Simulation summary

crystal, symmetry, system, functional, remark, result, experimental value
Sn3S2Se4, Cm, +1% biaxial strain in the (001) plane, r2SCAN+D3(BJ), -, strain energy 1.106 meV per atom; average in-plane stress (σxx + σyy)/2 (tensile > 0) 0.681 GPa, -
Ag3PS4, Pmn21, -, evGW0@r2SCAN, -, theoretical band gap 2.2 eV, "band gap = 2.43 eV (powder, diffuse reflectance)"
La2AgIn3, P3m1, at 1.5 GPa, DFT-r2SCAN, -, lattice parameter a 4.888 angstrom; c lattice constant 7.878 angstrom; theoretical density 7.439 g/cc; average nearest-neighbour interatomic distance 3.017 angstrom; shortest In–X distance (X in the first shell) 2.862 angstrom; distance from In to its farthest first-shell neighbor 3.775 angstrom, -
Hg3Cu, I4/mmm, -, DFT-r2SCAN, -, theoretical density 13.76 g/cc; average nearest-neighbour interatomic distance 3.033 angstrom; lattice parameter a 4.367 angstrom; c lattice constant 8.419 angstrom; average distance from the Hg site to its 12 nearest neighbors 3.051 angstrom, -
ScGaO3, R32, -, r2SCAN+D3(BJ)-ATM, -, total (electronic + ionic) dielectric constant 17, -
TaV3Sn4, Amm2, -, PET-OMat-S (machine-learned potential), -, polycrystalline transverse sound velocity 2.294 km s⁻¹; ΘD (elastic) 278.7 K, -
Ta3Ru2In3, P-62m, -, DFT-r2SCAN, -, DOS within ~0.2 eV of EF 0.397 states/eV per atom, -
CaGa2SiN4, I-42m, -, DFT-r2SCAN, -, lowest q = 0 optical phonon frequency ν_opt (minus sign if imaginary) 199.2 cm⁻¹; ε∞ (isotropic average) 5.341; long-wavelength refractive index n∞ averaged over polarisation directions 2.311; linear birefringence (e-ray index minus o-ray index) -0.053, -
In3GaP3As, Pm, -0.75% biaxial strain in the (001) plane, DFT (LDA), -, strain energy 1.270 meV per atom; average in-plane stress (σxx + σyy)/2 (tensile > 0) -1.059 GPa, -
ZrRu2Ge, P4/mmm, -, DFT-r2SCAN, -, elastic stiffness constant C44 93.06 GPa; polycrystalline Poisson's ratio ν (Hill average) 0.315; longitudinal wave velocity of the polycrystalline aggregate 5.839 km s⁻¹; polycrystalline transverse sound velocity 3.035 km s⁻¹; ΘD (elastic) 407.7 K, -
MgCdSSe, P3m1, at 8 GPa, DFT-r2SCAN, without LO-TO splitting, top zone-centre optical mode 387 cm⁻¹, -
HfZr2MoN4, P-6m2, -, vdW-DF3-opt2, -, V/N 11 A^3/atom, -
SnTeS4, C2/m, -, DFT (LDA), -, theoretical minimum direct band gap 0.792 eV, -
ScRuNiIn, F-43m, -, DFT-PBEsol, -, enthalpy of formation -0.4 eV per atom, -
orthorhombic MgGeN2, Pna21, -, HSE06+BSE, -, 589 nm refractive index with excitonic contributions included 2.320, -
TiVB4, Immm, -, optB88-vdW, -, DOS within ~0.2 eV of EF 0.319 states/eV per atom, -
LaPdMnGe2, I-4m2, "+2% biaxial strain in the (110) plane, other dimensions held", GAM, -, magnetic moment 0.9 μ_B/atom, -
Ti3CuB4, Pmmm, -, PET-OMAD-S (machine-learned potential), -, modulus of rigidity (Hill average) 160.0 GPa; VRH Young's modulus 377.3 GPa; polycrystalline Poisson's ratio ν (Hill average) 0.179; longitudinal wave velocity of the polycrystalline aggregate 8.761 km s⁻¹; polycrystalline transverse sound velocity 5.476 km s⁻¹; ΘD (elastic) 840.9 K, -
In5GaAs2Sb4, C2, -, DFT-r2SCAN, -, lattice parameter a 14.19 angstrom; b-axis lattice constant 6.328 angstrom; c lattice constant 8.949 angstrom; theoretical density 5.579 g/cc; average nearest-neighbour interatomic distance 2.656 angstrom; β angle of the conventional unit cell 108.4 deg, -
In4AlGaP2As4, Cm, -0.75% biaxial strain in the (001) plane, DFT-HSE06, -, lowest q = 0 optical phonon frequency ν_opt (minus sign if imaginary) 47.55 cm⁻¹, -
chalcopyrite BeSiN2, -, +1.5% biaxial strain in the (100) plane, RS-DDH, -, theoretical minimum direct band gap 5.364 eV, -
BSe, Fmm2, -, rev-vdW-DF2, -, V/N 16 A^3/atom, -
Be2V, P63/mmc, on the lattice of Be2Mo, DFT-r2SCAN, -, ρ(300 K) 35 μΩ·cm, -
Hf3Se4Te2, P3m1, -, DFT (LDA), -, DOS within ~0.2 eV of EF 0.213 states/eV per atom, -
CaCu2SiSe2Te2, C2, -, DFT-HSE06, -, V/N 26 A^3/atom, -
scheelite-type LuVO4, -, -, HSE06+BSE, doubtful, binding energy of the first direct exciton 0.991 eV; lowest bright exciton energy 3.565 eV; 589 nm refractive index with excitonic contributions included 2.302, -
PoTe3Se8, C2, -, PET-MAD-S 1.6+D3(BJ) (machine-learned potential), -, V/N 29 A^3/atom, -
CaAg2Sn2, Fmmm, -, MACE-MPA-0 (machine-learned potential), -, V/N 25 A^3/atom, -
YPd, Cmcm, on the lattice of YNi, DFT-r2SCAN, -, DOS within ~0.2 eV of EF 0.667 states/eV per atom; average Fermi velocity 4.640 10⁵ m/s, -
ordered Mg0.5Zn0.5Y, P4/mmm, -, DFT-PBEsol, -, enthalpy of formation -0.2 eV per atom, -
ZnIn2SnP4, I-42m, -, DFT-PBEsol, -, me* 0.06 mₑ, -
ZrMnPt, P4/nmm, -, DFT-PBEsol, not the ground state, elastic stiffness constant C13 105.5 GPa; elastic stiffness constant C33 180.6 GPa; elastic stiffness constant C44 73.19 GPa; maximum spin magnetic moment on a single atom 3.537 Bohr magnetons; polycrystalline Poisson's ratio ν (Hill average) 0.312; longitudinal wave velocity of the polycrystalline aggregate 4.203 km s⁻¹, -